Simulation summary

YPd7Zn5 (Imm2) / DFT (r2SCAN) / V/N 15.3 Å³/atom
CdNaPO4 (Pnma, orthorhombic) / DFT (r2SCAN) / V/N 12.7 Å³/atom [experiment: CdNaPO4 (Pna21): volume = 12.71 Å³/atom (diffraction)]
Ca2Zn4InGe3 (P-4m2) / DFT (r2SCAN) / V/N 19.8 Å³/atom
Pd4SrSi12 (Im-3, cubic) / DFT (r2SCAN) / V/N 17.4 Å³/atom
ordered MnAs0.5P0.5 (Pmmn, orthorhombic) / DFT (r2SCAN) / V/N 15.9 Å³/atom
Cs3Pb2C3O9I (C2/m, monoclinic) / DFT (r2SCAN) / V/N 22.1 Å³/atom
Ga5Cu3La2 (P-4m2, tetragonal) / DFT (r2SCAN) / V/N 18.8 Å³/atom
Pd7ZnP2 (I4/mmm) / DFT (r2SCAN) / V/N 14.9 Å³/atom
NiRh7 (Fm-3m) / DFT (r2SCAN) / V/N 13.5 Å³/atom
K2MgNpSe4 (P2/m) / r²SCAN+rVV10 / V/N 27.6 Å³/atom
Ca2Rh3PdSn4 (P-4m2) / DFT (r2SCAN) / V/N 21.6 Å³/atom
OsNiLa2O6 (R-3, rhombohedral) / r²SCAN+U / V/N 12.3 Å³/atom